revPBE run on Nb₂CN [I4/mmm] (remark: doubtful: it includes the strain energy of another functional's geometry) finished: formation energy from the elements = -0.84 eV per atom
PET-OMAD-S (machine-learned potential) run on Al4As3P [P-43m] finished: cell volume per atom = 22.2 Å³ per atom
LDA run on rhenium hexachloride [R-3], [0001] axis strained uniaxially by -1% (remark: doubtful) finished: cell volume per atom = 21.2 Å³ per atom
PBEsol run on Ta3Nb2C5 [C2/m], +2.4% biaxial strain in the (010) plane finished: N(E) within ~0.2 eV of EF = 0.346 states/eV per atom, E_strained − E_unstrained = 24.21 meV/atom, half-trace of the in-plane stress tensor (compression negative) = 15.05 GPa
PBE run on V₂NbTa₂C₅ [Immm], [010] axis strained uniaxially by +1.2% finished: a-axis length = 3.090 angstrom, lattice constant b = 4.436 angstrom, c lattice constant = 15.41 angstrom, crystal density = 9.699 g cm⁻³, average distance from each atom to its closest neighbor = 2.166 angstrom, minimum first-shell coordination distance d_min of V = 2.146 angstrom
PBE+D3(BJ) run on Ag₂CdGeSe₄ [Fmm2] finished: cell volume per atom = 26.3 Å³ per atom
PET-MAD-S 1.6 (machine-learned potential) run on LiCuIBr [P3m1] finished: cell volume per atom = 26.6 Å³ per atom
LDA run on Rh₄SnAs [R-3m] (remark: doubtful: it includes the strain energy of another functional's geometry) finished: formation energy from the elements = -0.25 eV per atom
PBEsol+D3 run on demicheleite-(I) (bismuth sulfoiodide) finished: electron band mass = 0.27 m_e
PBEsol run on IrLi3N [Pm-3m] finished: crystal density = 6.918 g cm⁻³, average distance from each atom to its closest neighbor = 2.053 angstrom, a-axis length = 3.791 angstrom, average nearest-neighbor distance at the 2-coordinate Li site = 1.896 angstrom
PBE run on ZnFe2Se4 [Fd-3m], spins alternating (001) planes finished: cell volume per atom = 19.2 Å³ per atom
PBEsol run on alpha-quartz germanium dioxide [P3₂21] finished: total (electronic + ionic) dielectric constant = 6.4; vs lab value: GeO2 (P42/mnm): static permittivity 14.5 (single crystal, in the basal plane, infrared reflectance)
PBE run on Sr₂MgGe₂O₇ [P-42₁m], [001] axis strained uniaxially by +0.5% finished: electron band mass = 0.40 m_e
MACE-MPA-0 (machine-learned potential) run on NiAs-type PtSb [P63/mmc] finished: cell volume per atom = 21.5 Å³ per atom; vs lab value: volume 20.20 Å³/atom (diffraction)
PBEsol run on TiGeO₄ [Pmn2₁], using the SnGeO₄ cell parameters finished: average distance from each atom to its closest neighbor = 1.928 angstrom, average nearest-neighbor distance at the 6-coordinate Ti site = 2.015 angstrom
vdW-DF2 run on RuNiBi₂ [P-3m1], +0.8% (0001) biaxial strain finished: N(E) within ~0.2 eV of EF = 0.935 states/eV per atom, E_strained − E_unstrained = 1.033 meV/atom, half-trace of the in-plane stress tensor (compression negative) = 0.782 GPa
PET-OMAD-S (machine-learned potential) run on ordered Ge₀.₆Si₀.₄ [R3m], -1.6% (0001) biaxial strain finished: cell volume per atom = 21.0 Å³ per atom
PBE run on LaScAl2O6 [P-3m1] finished: a-axis length = 3.481 angstrom, c lattice constant = 11.54 angstrom, crystal density = 4.575 g cm⁻³, average distance from each atom to its closest neighbor = 1.947 angstrom
PBE run on BaNaAgSnSe₄ [C2], at 4 gigapascals (remark: doubtful; without LO-TO splitting) finished: highest phonon wavenumber at q = 0 (without LO–TO splitting) = 245 cm⁻¹
PBEsol run on σ-Ta₂Al, [110] axis strained uniaxially by +1% finished: N(E) within ~0.4 eV of EF = 0.632 states/eV per atom, E_strained − E_unstrained = 1.347 meV/atom, tension-positive uniaxial stress = 2.614 GPa
rev-vdW-DF2 run on rhombohedral graphite (C) [R-3m] finished: cell volume per atom = 8.7 Å³ per atom; vs lab value: volume 8.74 Å³/atom (diffraction)
LAK run on ordered Sn₀.₆₂₅Ge₀.₃₇₅ [P-43m], +1.2% (001) biaxial strain finished: N(E) within ~0.2 eV of EF = 0.012 states/eV per atom
rSCAN run on In₂CS [P3m1] finished: computed band gap = 0.00 eV
optB88-vdW run on BaCaRu₂O₆ [I-42m] finished: formation energy from the elements = -2.15 eV per atom
LDA run on CdMnTi₂O₆ [R3], -0.75% (0001) biaxial strain finished: largest single-site spin moment (m_max) = 4.614 μB
PBEsol run on SnPbGe₂ [Pmm2], shear strain of +4.5% between the [010] and [100] directions finished: N(E) within ~0.2 eV of EF = 0.196 states/eV per atom, average Fermi velocity = 5.623 10⁵ m/s, E_strained − E_unstrained = 2.820 meV/atom, shear stress = 0.660 GPa
PBE run on AlB2-type vanadium diboride [P6/mmm], -3% (0001) biaxial strain (remark: without LO-TO splitting) finished: highest phonon wavenumber at q = 0 (without LO–TO splitting) = 1031 cm⁻¹
PBE run on Ti₂NbN₃ [P-3m1], [0001] axis strained uniaxially by +0.75% finished: N(E) within ~0.2 eV of EF = 0.453 states/eV per atom, E_strained − E_unstrained = 0.530 meV/atom, tension-positive uniaxial stress = 2.530 GPa
Tersoff (force field) run on ordered Si₀.₅Ge₀.₅ [P-6m2] finished: cell volume per atom = 21.3 Å³ per atom
PBE run on ordered AlAs₀.₅Sb₀.₅ [R3m] finished: cell volume per atom = 27.0 Å³ per atom
PBE run on GeSi₅ [P3m1], +2% (0001) biaxial strain (remark: doubtful) finished: electron band mass = 0.30 m_e
PBE+D3(BJ) run on TiZr2TaSe8 [C2/m], -1.5% biaxial strain in the (100) plane finished: computed band gap = 0.00 eV